DFT results

r²SCAN gives Nb3AsN (Pm-3m, cubic) a ρ of 8.172 g/cc, a ⟨dNN⟩ of 2.280 angstrom, a cell length a of 4.212 angstrom and an average As-site bond length (12 nearest neighbors) of 2.978 angstrom.

r²SCAN predicts that CuSi2 (P4/mmm, tetragonal) has a ρ of 4.756 g/cc, a ⟨dNN⟩ of 2.550 angstrom, a cell length a of 2.550 angstrom, a unit cell dimension c of 6.426 angstrom and an average Cu-site bond length (8 nearest neighbors) of 2.592 angstrom.

r²SCAN gives Zr2In2N (R-3m, rhombohedral) a ρ of 7.326 g/cc, a ⟨dNN⟩ of 2.499 angstrom, a cell length a of 3.299 angstrom, a unit cell dimension c of 30.73 angstrom and an average Zr-site bond length (3 nearest neighbors) of 2.277 angstrom.

HSE gives CsZnSb (P63/mmc) a ρ of 4.784 g/cc, a ⟨dNN⟩ of 3.113 angstrom, a cell length a of 4.595 angstrom, a unit cell dimension c of 12.15 angstrom and an average Cs-site bond length (12 nearest neighbors) of 4.033 angstrom. In experiments on it, a = 4.559 Å (single crystal, 100 K, single-crystal X-ray diffraction).